First-principles data

Compound	Symmetry	Case	Functional	Remark	Result	measured
manganese vanadium arsenide MnVAs₂	P3̄m1, #164	-	DFT (PBE)	-	density of states within about 0.2 eV of the Fermi level 0.749 states/eV per atom; mean Fermi velocity 2.568 10⁵ m/s; spin polarisation near the Fermi level -16.02 %; largest spin moment on one atom 2.769 μB	-
zirconium niobium molybdenum silicide ZrNbMo₂Si₄	Pmmm, #47	lattice fixed to that of ZrNbTi₂Si₄	DFT (PBE)	-	density of states within about 0.2 eV of the Fermi level 0.704 states/eV per atom	-
ordered Ta₀.₅Nb₀.₅N	P3m1, #156	-	DFT (r2SCAN)	-	density of states within about 0.2 eV of the Fermi level 0.232 states/eV per atom; mean Fermi velocity 3.393 10⁵ m/s	-
LiRhIn2	Fm-3m	-	DFT (r2SCAN)	-	density of states within about 0.2 eV of the Fermi level 0.351 states/eV per atom; mean Fermi velocity 9.537 10⁵ m/s; shear modulus (Hill average) 41.74 GPa; Young's modulus (Hill average) 110.3 GPa; elastic constant C11 127.5 GPa; elastic constant C12 90.18 GPa	-
W7Mo	C2/m	-2.4% biaxial strain in the (001) plane	DFT (PBEsol)	-	density of states within about 0.2 eV of the Fermi level 0.496 states/eV per atom; energy relative to the unstrained cell 32.59 meV/atom; mean in-plane stress, positive in tension -14.28 GPa	-
thorium osmium boride ThOs₂B₂	Fddd, #70	+1% equibiaxial strain in (010)	r2SCAN+SOC	-	density of states within about 0.2 eV of the Fermi level 0.290 states/eV per atom	-
barium ruthenium phosphide BaRu₂P₂	I4/mmm, #139	-	revPBE	-	density of states within about 0.2 eV of the Fermi level 0.348 states/eV per atom	-
cubic rhenium trioxide	Pm3̄m, #221	+1% equibiaxial strain in (110)	PW91	doubtful	density of states within about 0.2 eV of the Fermi level 0.226 states/eV per atom	-
cobalt nickel oxide CoNiO₂	R3̄m, #166	-	DFT (PBEsol)	-	density of states within about 0.2 eV of the Fermi level 0.606 states/eV per atom; mean Fermi velocity 1.438 10⁵ m/s; spin polarisation near the Fermi level -99.14 %; largest spin moment on one atom 2.304 μB	-
ordered LuSi₀.₅Ge₀.₅	Pmn2₁, #31	-	DFT (LDA)	-	density of states within about 0.2 eV of the Fermi level 0.404 states/eV per atom	-
Pt-Pd-Au compound PtPdAu₂	P2/m, #10	-	rev-vdW-DF2	-	density of states within about 0.2 eV of the Fermi level 0.640 states/eV per atom; mean Fermi velocity 4.954 10⁵ m/s	-
TiSeTe	P-6m2	-	PW91	-	density of states within about 0.2 eV of the Fermi level 0.592 states/eV per atom	-
hexagonal close-packed lithium metal	-	uniaxial strain ∥ [112̄0]: +1%	DFT (PBE)	-	density of states within about 0.2 eV of the Fermi level 0.493 states/eV per atom; mean Fermi velocity 7.627 10⁵ m/s; energy relative to the unstrained cell 0.100 meV/atom; uniaxial stress, positive in tension 0.031 GPa	-
C15 YIr2	Fd-3m	-1.5% biaxial strain in the (001) plane, other dimensions held	DFT (r2SCAN)	-	density of states within about 0.2 eV of the Fermi level 0.541 states/eV per atom; energy relative to the unstrained cell 12.45 meV/atom; mean in-plane stress, positive in tension -7.723 GPa	-
2H-NbS2	P63/mmc	at 6 GPa	rev-vdW-DF2	-	density of states within about 0.2 eV of the Fermi level 0.855 states/eV per atom	-
cesium titanium bromide CsTiBr₃	P6₃/mmc, #194	-	PW91	-	density of states within about 0.2 eV of the Fermi level 0.595 states/eV per atom; spin polarisation near the Fermi level 81.89 %	-
titanium arsenide (TiAs)	Fm3̄m, #225	under biaxial strain of -4.5% in the (001) plane, other dimensions fixed	DFT (LDA)	-	density of states within about 0.2 eV of the Fermi level 0.706 states/eV per atom; mean Fermi velocity 4.669 10⁵ m/s	-
ordered Ta₀.₇₅Nb₀.₂₅C	Cmmm, #65	-	BLYP	-	density of states within about 0.2 eV of the Fermi level 0.350 states/eV per atom	-
Re3S5Se	-	sheet, on the lattice of W3S5Se	PW91	-	density of states within about 0.2 eV of the Fermi level 0.255 states/eV per atom	-
ReSSe	P6₃mc, #186	pressure: 3 GPa	r2SCAN+rVV10	-	density of states within about 0.2 eV of the Fermi level 0.675 states/eV per atom	-
Ba2CdGeO5	Pmm2	at 6 GPa	revPBE	-	density of states within about 0.2 eV of the Fermi level 0.166 states/eV per atom	-
cesium manganese phosphide CsMn₂P₂	I4/mmm, #139	-	PW91	-	density of states within about 0.2 eV of the Fermi level 0.715 states/eV per atom; spin polarisation near the Fermi level -68.97 %; largest spin moment on one atom 1.779 μB	ordered moment 2.94 μB (for Mn, 3.5 K, neutron powder diffraction)
Mn2STe	P3m1	at 1.5 GPa	DFT (PBE)	doubtful	density of states within about 0.2 eV of the Fermi level 0.575 states/eV per atom; spin polarisation near the Fermi level -57.37 %	-
Hf₄ZrC₂N₃	Imm2, #44	+1% equibiaxial strain in (001)	PBE+SOC	-	density of states within about 0.2 eV of the Fermi level 0.269 states/eV per atom	-